Calculations on cubic diamond (C) (uniaxial strain ε = +1.2% along [111]) with DFT (PBEsol) yield a mean atomic volume of 5.7 Å3/atom. Experiment gives unstrained C (Fd-3m) a volume of 5.67 Å³/atom (diffraction).
Calculations on H4SnNI3 [R3, No. 146] with DFT (PBEsol) yield a bulk modulus B0 of 14 GPa.
With AM05, we obtain for Cu2ZnSnS4 [I-42m] (remark: doubtful: the gap is so narrow that the bands may be crossed or inverted) a calculated lowest direct bandgap of 0.068 eV.
With DFT (LDA), we obtain for GeS [R-3m, No. 166] a mean atomic volume of 19.9 Å3/atom. In the lab, GeS (Pnma) shows a volume of 20.48 Å³/atom (diffraction).